RuMnNb4 (No. 38) / GGA-PBEsol / density of states N(E) averaged over approximately EF ± 0.4 eV: 0.730 states/eV per atom / energy per atom referenced to the Pmmn atomic arrangement: 2.015 meV per atom
AlSc3Cu2O8 (No. 166) / r²SCAN / density of states N(E) averaged over approximately EF ± 0.4 eV: 0.239 states/eV per atom / DOS spin polarization near EF: -89.43 % / max. atomic spin moment ms: 0.699 μB
Mo6C5 (C2/m), on the lattice of Nb6C5 / r²SCAN / density of states N(E) averaged over approximately EF ± 0.4 eV: 0.593 states/eV per atom
IrLaSi (No. 198), at 1 gigapascals / OFR2 / density of states N(E) averaged over approximately EF ± 0.4 eV: 0.388 states/eV per atom
Ir3Fe13 (No. 123) / GGA-PBEsol / density of states N(E) averaged over approximately EF ± 0.4 eV: 0.858 states/eV per atom / DOS spin polarization near EF: 8.17 % / max. atomic spin moment ms: 2.636 μB
CuW4MoTa6 (No. 44) / GGA-PBEsol / density of states N(E) averaged over approximately EF ± 0.4 eV: 0.723 states/eV per atom
Cu2Ni9Fe (No. 123) / r2SCAN+rVV10 / density of states N(E) averaged over approximately EF ± 0.4 eV: 0.894 states/eV per atom / DOS spin polarization near EF: -64.74 % / max. atomic spin moment ms: 3.124 μB
U3As4 (No. 220) / BLYP / density of states N(E) averaged over approximately EF ± 0.4 eV: 1.840 states/eV per atom / DOS spin polarization near EF: 79.75 % / max. atomic spin moment ms: 1.931 μB [lab value: ordered moment = 1.82 μB (for U, neutron diffraction)]